Simulation summary

PET-OMat-S (machine-learned potential) run on La2MnAlO6 (lanthanum manganese aluminum oxide) [P4/mmm] finished: volume per atom = 11.6 Å^3/atom
PET-OMat-S (machine-learned potential) run on rocksalt mercury(II) telluride, initial space group R-3m finished: volume per atom = 29.1 Å^3/atom; vs experiment: HgTe (F-43m): volume 33.50 Å³/atom (diffraction)
GFN1-xTB (tight binding) run on ordered Hf0.25Ti0.75O2 [C2/m], (100) plane strained biaxially by -1% finished: volume per atom = 9.6 Å^3/atom
PET-MAD-S 1.6 (machine-learned potential) run on ordered Si0.125Ge0.875 [P-43m] finished: volume per atom = 22.5 Å^3/atom
DFT (LDA) run on Na2Si2O5 [P4/mmm], +0.5% biaxial strain in the (100) plane finished: volume per atom = 9.4 Å^3/atom; vs experiment: unstrained Na2Si2O5 (P21/c): volume 13.09 Å³/atom (diffraction)
MACE-MPA-0 (machine-learned potential) run on VMo2Si6 (vanadium molybdenum silicide) [Fmmm], (100) plane strained biaxially by +1.5% finished: volume per atom = 13.6 Å^3/atom
DFT-PBEsol run on Ag5CdSn2 [Pmm2], +2% uniaxial strain along [100] finished: volume per atom = 18.8 Å^3/atom
MACE-MPA-0 (machine-learned potential) run on TlTe (thallium monotelluride) [I4/mcm], (100) plane strained biaxially by -2% finished: volume per atom = 34.3 Å^3/atom; vs experiment: unstrained TlTe (I4/mcm): volume 32.37 Å³/atom (diffraction)
PET-OMat-S (machine-learned potential) run on BiFe2AlO6 (bismuth iron aluminum oxide) [R3], (0001) plane strained biaxially by -0.8% finished: volume per atom = 11.3 Å^3/atom
DFT-PBEsol run on CdP2 (cadmium diphosphide) [I4122] finished: volume per atom = 21.6 Å^3/atom; vs experiment: CdP2 (Pna21): volume 23.07 Å³/atom (diffraction)
DFT-PBEsol run on TiO2-II [Pbcn] finished: volume per atom = 10.2 Å^3/atom; vs experiment: TiO2 (P42/mnm): volume 10.39 Å³/atom (300 K, diffraction)
PBE+D3(BJ) run on MgPbN2 (magnesium lead nitride) [P3m1], under an applied pressure of 12 GPa finished: volume per atom = 13.9 Å^3/atom
DFT (LDA) run on wurtzite Si0.5Ge0.5, -1% uniaxial strain parallel to [1-100] finished: volume per atom = 20.4 Å^3/atom
PET-OMAD-S (machine-learned potential) run on Ga7Sb6As [R3m] finished: volume per atom = 27.7 Å^3/atom
DFT-PBEsol run on intermetallic IrCoAl2 [P4/mmm], +1.2% uniaxial strain parallel to [001] finished: volume per atom = 12.4 Å^3/atom
GFN1-xTB (tight binding) run on GeSi4C4Sn [Imm2], (001) plane strained biaxially by +1% finished: volume per atom = 13.4 Å^3/atom
DFT-PBE run on ZnTe (zinc telluride) [P6422] finished: volume per atom = 26.6 Å^3/atom; vs experiment: ZnTe (F-43m): volume 28.22 Å³/atom (diffraction)
DFT-PBE run on cubic silver tantalate finished: volume per atom = 12.7 Å^3/atom; vs experiment: AgTaO3 (R3c): volume 12.10 Å³/atom (diffraction)
MACE-MPA-0 (machine-learned potential) run on SrAl2ZrO6 [I-42m] finished: volume per atom = 10.5 Å^3/atom
DFT-PBEsol run on Al8AsP3Sb4 [R3m], +2% uniaxial strain parallel to [11-20] finished: volume per atom = 25.2 Å^3/atom
PET-OMAD-S (machine-learned potential) run on LaYTa2O8 [P2], +0.5% uniaxial strain along [010] finished: volume per atom = 13.2 Å^3/atom
SevenNet-l3i5 (machine-learned potential) run on La6ZnSnC2 (lanthanum zinc tin carbide) [P4/mmm] finished: volume per atom = 28.5 Å^3/atom
PET-OMAD-S+D3(BJ) (machine-learned potential) run on Sn3S4Se2 [Cm] finished: volume per atom = 21.9 Å^3/atom
PBE+D3(BJ) run on BiSb3Te6 [R3m] finished: volume per atom = 32.0 Å^3/atom